Simulation summary

Li2FeCrO4 [No. 166] by r²SCAN+U => magnetic moment 0.00 μ_B/atom
PrAlO3 [No. 167] by HSE06 (remark: 4f levels left out) => computed smallest valence-to-conduction band separation at the same k-point 5.55 eV
Ir4ZnB3 [No. 47] by r²SCAN => cell volume per atom 11.5 Å^3/atom; vs measured: volume = 11.44 Å³/atom (diffraction)
Mn3Cl8 [P2] by r²SCAN+rVV10 => E_f -1.45 eV/atom